With SevenNet-l3i5 (machine-learned potential), we obtain for Rb2TeO4 (I4/mmm) a lowest optical-branch frequency at the BZ center (negative for an imaginary mode) of 85.36 cm⁻¹.
Calculations on zinc-blende BeSe (F-43m) with rev-vdW-DF2 (remark: without LO-TO splitting) yield a maximum zone-center phonon frequency (no LO-TO splitting) of 496 cm⁻¹. In the lab, BeSe (F-43m) shows a highest zone-centre phonon of 501 cm⁻¹ (film, Raman scattering).